DFT-r2SCAN predicts that Cs2FeH5 in Cm has a volume per atom of 17.8 A^3/atom.
DFT-HSE06 predicts that Sr2FeInO5 in Ima2 has a calculated band gap of 2.25 eV.
DFT-PBE predicts that rhombohedral LuOBr in R-3m, #166 has a volume per atom of 22.3 A^3/atom. Experimentally, LuOBr (P4/nmm) has a volume of 19.73 Å³/atom (293 K, diffraction).
DFT-r2SCAN gives La2Ni3Zn14 in R-3m a volume per atom of 15.5 A^3/atom.